First-principles data

Hf₈N₅ [#115] by PET-OMat-S (machine-learned potential) → stiffness matrix element C44 91.91 GPa, νH 0.288, polycrystalline longitudinal sound velocity 4.931 km/s, transverse sound velocity vt of the polycrystalline aggregate 2.688 km/s, Debye temperature ΘD from the average sound velocity 367.3 K
tetragonal calcium titanate [#140] by PBEsol → computed lowest direct bandgap 2.301 eV; vs measured: CaTiO3 (orthorhombic perovskite, Pnma): smallest direct gap = 3.5 eV (Gamma-Gamma, approximate)
Mg₃Zn₂S₃Se₂ [#8] by PET-OMat-S (machine-learned potential) → formation enthalpy -1.11 eV/atom
BiVTe₄ [#187] by LDA (remark: doubtful: it includes the strain energy of another functional's geometry) → formation enthalpy -0.07 eV/atom
platinum [#225] by PBEsol → bulk modulus B0 292 GPa; vs measured: bulk modulus = 278.3 GPa (300 K)
La₃MnAl₂O₉ [#123] by PBE → volume 11.4 Å3/atom
Fe₃Ag [#221] by WC → density of states N(E) averaged over approximately EF ± 0.2 eV 1.005 states/eV per atom, spin polarisation near the Fermi level -57.51 %, maximum local spin moment 2.519 Bohr magnetons
MnCrGa2 [Fm-3m], +0.75% shear strain between [110] and [001] by LDA → density of states N(E) averaged over approximately EF ± 0.2 eV 0.737 states/eV per atom, average band velocity magnitude at EF 3.194 10⁵ m/s, spin polarisation near the Fermi level -53.31 %, maximum local spin moment 2.000 Bohr magnetons, E(ε) − E(0) 0.184 meV atom⁻¹, σ_shear 0.693 GPa
CoPdSi2 [P21], +2% biaxial strain in the (001) plane by PBEsol → volume 12.4 Å3/atom
ScCdInO₄ [#160] by PBEsol → computed lowest direct bandgap 1.255 eV
Hf₂ZrSe₆ [#164] by r2SCAN+rVV10 → computed lowest direct bandgap 1.384 eV
tetragonal strontium bismuth tantalate, (001) plane strained biaxially by -2% by PBEsol → volume 13.1 Å3/atom; vs measured: unstrained SrBi2Ta2O9 (I4/mmm): volume = 13.85 Å³/atom (diffraction)
CdHgS₂ [#160] by MACE-MPA-0 (machine-learned potential) → formation enthalpy -0.39 eV/atom
bismuth telluroiodide, two-dimensional crystal, biaxial strain ε∥ = +0.75% by LDA → computed VBM–CBM gap 1.58 eV
AgInSn [#156] by LDA → density of states N(E) averaged over approximately EF ± 0.2 eV 0.411 states/eV per atom, average band velocity magnitude at EF 10.02 10⁵ m/s
Ge₃SiO₈ [#148] by PBEsol → D_calc 6.211 g/cm3, mean distance to the closest neighbouring atom 1.845 Å, cell parameter a 6.515 Å, unit-cell edge length c 8.159 Å, average distance from the Ge site to its 6 nearest neighbors 1.925 Å